DFT results

At the r2SCAN meta-GGA level, aluminum at the silicon position (next to 2 Ag and 1 Si) in Y3Ag2Si4 in No. 12 (1 in every 12 substituted) shows a cell length a of 10.77 Å, a b lattice parameter of 4.243 Å, a c-axis lattice parameter of 8.257 Å, an average distance from the dopant site to its 3 nearest neighbors of 2.464 Å and a relative change in volume per atom of 0.783 %.

At the GGA-PBEsol level, NdNi2Ge2 in No. 139 shows a cell length a of 4.051 Å, a c-axis lattice parameter of 9.888 Å, a ρ of 8.327 g/cm^3, an average nearest-neighbour interatomic distance of 2.503 Å and a shortest interatomic distance of 2.343 Å. Experimentally, NdNi2Ge2 (I4/mmm) has a = 4.12, c = 9.835 Å (powder X-ray diffraction).

At the GGA-PBEsol level, P substituting for N in CeN in Fm-3m (25% P) shows a cell length a of 5.200 Å, an average distance from the dopant site to its 6 nearest neighbors of 2.600 Å and a relative change in volume per atom of 13.25 %.

According to r2SCAN meta-GGA, Ba2Mg6Ge3 in No. 189 has a cell length a of 8.489 Å, a c-axis lattice parameter of 4.624 Å, a ρ of 3.673 g/cm^3, an average nearest-neighbour interatomic distance of 2.891 Å and a mean bond length at the Ge site for 5-fold coordination of 2.797 Å.

At the r2SCAN meta-GGA level, Cd3HgS3Se in Amm2 shows a cell length a of 4.214 Å, a b lattice parameter of 8.421 Å and a c-axis lattice parameter of 11.89 Å.

At the r2SCAN meta-GGA level, CsMg2Cd2As3 in No. 115 shows a cell length a of 4.493 Å and a c-axis lattice parameter of 10.90 Å.

According to GGA-PBEsol, lead at the indium position in MnRh2In in No. 123 (biaxial ε∥ = -1% on (001), doping level 1/8) has a cell length a of 3.059 Å, a c-axis lattice parameter of 6.304 Å, an average distance from the dopant site to its 14 nearest neighbors of 2.909 Å and a relative change in volume per atom of 0.532 %.

According to r2SCAN meta-GGA, Sr2Fe3O3Se2 in No. 55 has a cell length a of 7.633 Å, a b lattice parameter of 10.32 Å and a c-axis lattice parameter of 4.011 Å. When it is measured, a = 7.812, b = 10.238, c = 3.994 Å (298 K, synchrotron powder X-ray diffraction, on the paper's own axes).

According to r2SCAN meta-GGA, L10 CoPt in No. 123 has a cell length a of 2.673 Å and a c-axis lattice parameter of 3.735 Å. As measured, it has a = 2.691, c = 3.684 Å (diffraction).

According to HSE06 hybrid DFT, ScInS2 in P63/mmc has a cell length a of 3.738 Å, a c-axis lattice parameter of 14.94 Å, a ρ of 4.113 g/cm^3, an average nearest-neighbour interatomic distance of 2.731 Å and a shortest interatomic distance of 2.590 Å.

According to r2SCAN meta-GGA, gallium at the bismuth position in Y2BiO2 in No. 139 (1 in every 5 substituted) has a cell length a of 3.843 Å, a c-axis lattice parameter of 13.64 Å, an average distance from the dopant site to its 20 nearest neighbors of 3.746 Å and a relative change in volume per atom of -0.219 %.

At the r2SCAN meta-GGA level, Zn substituting for Ga (site 2 of 3) in Mg2CuGa8 in Cmmm (1 in 24) shows a cell length a of 5.892 Å, a b lattice parameter of 5.910 Å, a c-axis lattice parameter of 10.88 Å, an average distance from the dopant site to its 12 nearest neighbors of 2.892 Å and a relative change in volume per atom of -0.593 %.

At the r²SCAN+D3(BJ) level, bromine at the iodine position in InTeI in No. 12 (1 in every 12 substituted) shows a cell length a of 15.78 Å, a b lattice parameter of 4.399 Å, a c-axis lattice parameter of 7.516 Å, an average distance from the dopant atom to the nearest neighboring atom of 2.507 Å and a relative change in volume per atom of -0.530 %.

According to r2SCAN meta-GGA, manganese at the zinc position (site 2 of 3) in Cd3HgZn3Te7 in No. 8 (1 in every 9 substituted) has a cell length a of 14.97 Å, a b lattice parameter of 4.502 Å, a c-axis lattice parameter of 13.53 Å, an average distance from the dopant site to its 4 nearest neighbors of 2.736 Å and a relative change in volume per atom of 0.502 %.

According to r2SCAN meta-GGA, oxygen at the nitrogen position in HfN in No. 194 (1 in every 24 substituted) has a cell length a of 3.141 Å, a c-axis lattice parameter of 5.438 Å, an average distance from the dopant site to its 6 nearest neighbors of 2.312 Å and a relative change in volume per atom of 0.045 %.

According to r2SCAN meta-GGA, NiAu2In in No. 139 has a cell length a of 4.095 Å, a c-axis lattice parameter of 7.843 Å, a ρ of 14.33 g/cm^3, an average nearest-neighbour interatomic distance of 2.835 Å and a shortest interatomic distance of 2.835 Å.

According to r2SCAN meta-GGA, MgZnSSe in No. 8 has a cell length a of 14.82 Å, a b lattice parameter of 4.010 Å and a c-axis lattice parameter of 6.933 Å.

At the HSE06 hybrid DFT level, Ca6SSe3Te2 in C2/m shows a cell length a of 18.68 Å, a b lattice parameter of 4.277 Å, a c-axis lattice parameter of 8.588 Å, a ρ of 3.803 g/cm^3, an average nearest-neighbour interatomic distance of 2.965 Å and an angle β between the conventional lattice vectors a and c of 103.3 deg.

At the GGA-PBEsol level, GdNiBi in No. 216 shows a cell length a of 6.427 Å. Experimentally, it has a = 6.433 Å (polycrystal, powder X-ray diffraction).

At the r2SCAN meta-GGA level, arsenic at the tellurium position (site 1 of 4) in a sheet of SnGeSb4Te8 (1 in every 16 substituted) shows a cell length a of 4.261 Å, a b lattice parameter of 7.508 Å, a height difference Δz between the highest and lowest atoms of 10.90 Å, an average distance from the dopant site to its 6 nearest neighbors of 2.946 Å and a per-atom area change ΔA/A0 of -0.605 %.

At the r2SCAN meta-GGA level, Cs2SiH6 in No. 225 shows a cell length a of 8.523 Å.

At the r2SCAN meta-GGA level, lanthanum at the scandium position in orthorhombic perovskite ScAlO3 (1 in every 8 substituted) shows a cell length a of 5.251 Å, a b lattice parameter of 7.282 Å, a c-axis lattice parameter of 5.003 Å, an average distance from the dopant site to its 8 nearest neighbors of 2.454 Å and a relative change in volume per atom of 3.048 %.

According to r2SCAN meta-GGA, Cd substituting for Zn in Tl2ZnSnSe4 in I-42m (1 in 4) has a cell length a of 8.168 Å, a c-axis lattice parameter of 6.722 Å, an average distance from the dopant site to its 4 nearest neighbors of 2.689 Å and a relative change in volume per atom of 1.107 %.

According to r2SCAN meta-GGA, Y substituting for Sc (next to 4 Ga, 3 Pd and 1 Rh) in Sc4RhPdGa2 in R-3m (1 in 16) has a cell length a of 4.690 Å, a c-axis lattice parameter of 23.03 Å, an average distance from the dopant site to its 8 nearest neighbors of 2.976 Å and a relative change in volume per atom of 1.369 %.

According to HSE06 hybrid DFT, Se substituting for I in Li3BrI2 in Imm2 (1 in 18) has a cell length a of 4.346 Å, a b lattice parameter of 13.21 Å, a c-axis lattice parameter of 6.235 Å, an average distance from the dopant site to its 4 nearest neighbors of 2.638 Å and a relative change in volume per atom of -0.876 %.

At the r2SCAN meta-GGA level, BaAgTeF in P4/nmm shows a cell length a of 4.546 Å and a c-axis lattice parameter of 9.707 Å.

At the r2SCAN meta-GGA level, mercury at the indium position (site 1 of 2) in In3AlP2As2 in No. 38 (Hg doping level: 16.7%) shows a cell length a of 4.106 Å, a b lattice parameter of 8.355 Å, a c-axis lattice parameter of 11.89 Å, an average distance from the dopant site to its 4 nearest neighbors of 2.587 Å and a relative change in volume per atom of -0.437 %.

According to r2SCAN meta-GGA, ScIrO4 in No. 14 has a cell length a of 7.388 Å, a b lattice parameter of 5.118 Å, a c-axis lattice parameter of 7.172 Å, a ρ of 7.497 g/cm^3, an average nearest-neighbour interatomic distance of 1.958 Å and an angle β between the conventional lattice vectors a and c of 100.3 deg.

According to r2SCAN meta-GGA, P substituting for Si (site 1 of 8) in GeSi8C in R3m (1 in 32) has a cell length a of 3.743 Å, a c-axis lattice parameter of 45.52 Å, an average distance from the dopant site to its 4 nearest neighbors of 2.323 Å and a relative change in volume per atom of -0.097 %.

At the HSE06 hybrid DFT level, lead at the strontium position in α-SrCN2 (1 in every 8 substituted) shows a cell length a of 12.48 Å, a b lattice parameter of 3.980 Å, a c-axis lattice parameter of 5.429 Å, an average distance from the dopant site to its 6 nearest neighbors of 2.684 Å and a relative change in volume per atom of 0.508 %.

According to r2SCAN meta-GGA, Hg substituting for Al (site 2 of 2) in In5Al2As7 in P1 (1 in 4) has a cell length a of 4.244 Å, a b lattice parameter of 7.343 Å, a c-axis lattice parameter of 12.79 Å, an average distance from the dopant site to its 4 nearest neighbors of 2.630 Å and a relative change in volume per atom of 1.492 %.

According to r2SCAN meta-GGA, tin at the silicon position in Fe13Si2 in No. 2 (1 in every 4 substituted) has a cell length a of 4.075 Å, a b lattice parameter of 6.451 Å, a c-axis lattice parameter of 7.403 Å, an average distance from the dopant site to its 8 nearest neighbors of 2.591 Å and a relative change in volume per atom of 3.003 %.